Calculated properties

Compound; Space group; Method; Remark; Result; observed
RhBaFrH₆; F4̄3m, no. 216; HSE06; -; calculated least direct gap 3.92 eV; -
WBi₂O₆; Fmm2, no. 42; r2SCAN+D4; -; magnetic moment 0.00 μB per atom; -
Na₃Lu₂P₃O₁₂; C2/c, no. 15; r²SCAN; -; "density 4.32 g/cm³; energy above competing phases 15 meV/atom; cohesive energy 5.70 eV/atom"; -
LuNd₂C₆; I4/mmm, no. 139; a learned potential, quasi-harmonic to first order, on a structure that the potential relaxed and DFT didn't; -; "mean linear thermal expansion at 300 K by a learned potential 10.0 10⁻⁶/K; mean linear thermal expansion from 300 to 1000 K by a learned potential 11.1 10⁻⁶/K; mean Grüneisen parameter at 300 K by a learned potential 1.50; thermal pressure coefficient at 300 K by a learned potential 3.24 MPa/K; thermal expansion along a at 300 K by a learned potential 13.7 10⁻⁶/K; thermal expansion along b at 300 K by a learned potential 13.7 10⁻⁶/K"; -
Sn₃Ti₅S; P6₃/mcm, no. 193; r²SCAN; -; "phonon-limited resistivity at 300 K along the best direction in r2SCAN 46.36 μΩ cm; ratio of the highest to the lowest resistivity by direction in r2SCAN 2.13; phonon-limited resistivity at 77 K by Ziman's formula in r2SCAN 9.26 μΩ cm; rise of the phonon-limited resistivity with temperature at 300 K in r2SCAN 0.377 % per K; Drude lifetime of the electrons at 300 K in r2SCAN 12.2 fs; plasma energy in r2SCAN 2.37 eV"; -
Hg₄Pt; Im3̄m, no. 229; r²SCAN; -; formation energy -0.15 eV per atom; formation enthalpy = -9.1 kcal/mol
VAgK₂S₄; Fddd, no. 70; r2SCAN+rVV10; -; magnetic moment 0.00 μB per atom; -
SnTi₃H₂; P4₂/mmc, no. 131; r²SCAN; the magnetic order is undecided; magnetic moment 0.22 μB per atom; -
FeO; C2/c, no. 15; r2SCAN+U; -; volume 10.3 Å³ per atom; FeO (R-3m): volume = 10.07 Å³/atom (8 K, diffraction)
CaLaO₄B; P6̄2c, no. 190; PBE0; -; volume 13.5 Å³ per atom; -
BeNaKI₄; Pnma, no. 62; r2SCAN+rVV10; -; "change of the mean refractive index with pressure 66.35 10⁻³ per GPa; largest acousto-optic figure of merit for longitudinal sound 132.08 10⁻¹⁵ s³/kg; largest Brillouin figure n⁷p²/ρv 491.9 10⁻⁹ m² s/kg"; -
Ba2NiRhN2; Pmmm; r²SCAN; -; calculated band gap 0.00 eV; -
InYGe₂O₇; C2, no. 5; HSE06; -; calculated band gap 4.78 eV; -
TcW₄SiB₂; I4/mcm, no. 140; r2SCAN, from the optical spectrum; -; plasma energy of the free electrons 4.92 eV; -
cinnabar (HgS); P3221; r2SCAN+rVV10; -; "hole mass in the heaviest direction 2.99 mₑ; holes' distance to the next band at their edge 0.27 eV; electrons' least distance to the next band, among the states near their edge 1.89 eV; holes' least distance to the next band, among the states near their edge 0.00 eV"; -
Ni₂ThSi₂; I4/mmm, no. 139; phonons alone in r2SCAN, at 300 K; -; mean free path of electrons at 300 K in r2SCAN 7.5 nm; -
Rb₂SnO₆H₆; R3̄, no. 148; r2SCAN+rVV10; -; volume 11.0 Å³ per atom; -
Ga₂Mg₃As₄; C2, no. 5; G0W0 with spin-orbit coupling; -; calculated band gap 1.77 eV; -
Al₅Pd; I4/mcm, no. 140; r²SCAN; -; formation energy -0.31 eV per atom; -
AlLiS₄; P2₁/c, no. 14; r²SCAN; -; "density 2.65 g/cm³; energy above competing phases 109 meV/atom; cohesive energy 3.71 eV/atom"; -
SrCa2Mg6N6; P-31m; HSE06; -; calculated least direct gap 3.11 eV; -
Be₃CuTa₂; R3̄m, no. 166; r²SCAN; -; volume 11.9 Å³ per atom; -
Bi₂LiNaTe₄; R3̄m, no. 166; HSE06; -; calculated least direct gap 1.71 eV; -
Al₂LiNaTe₄; I4̄, no. 82; HSE06; -; calculated least direct gap 3.22 eV; -
TlSbTe2; R-3m; rev-vdW-DF2; -; "density 7.14 g/cm³; energy above competing phases -22 meV/atom"; density = 7.26 g/cm³
Ba5Ga5Pb; P-6m2; anisotropic Eliashberg theory in PBEsol; -; superconducting temperature by anisotropic Eliashberg theory 0.8 K; -
RbCs₂Cl₂; R3̄m, no. 166; rev-vdW-DF2; -; formation energy -1.67 eV per atom; -
KHCO₂; Cmcm, no. 63; r²SCAN; without LO-TO splitting; highest zone-center phonon 2928 cm⁻¹; -
Ba7Ga4Sb9; Pmmn; r2SCAN+rVV10; -; "share of sunlight that a flat surface absorbs 62 %; plasmonic quality −ε1/ε2 at 1550 nm 0.00; reflectance at 1550 nm 35 %; transmittance of daylight through a film 10 nm thick 33 %; contrast of the reflectance between polarisations at 1550 nm 2 points; ratio of the second-greatest to the greatest of the three principal plasma energies 0.06"; -
CdY₂Ge₂; P4/mbm, no. 127; r²SCAN; -; formation energy -0.82 eV per atom; -
Au₄SrCs; P6/mmm, no. 191; r²SCAN; -; "density 9.50 g/cm³; energy above competing phases 2 meV/atom; cohesive energy 3.25 eV/atom; states at Fermi level 0.25 per eV per atom"; -
ZnCd₂Te₃; Imm2, no. 44; r2SCAN with spin-orbit coupling; -; valley splitting of the valence edge in r2SCAN 0.000 meV; -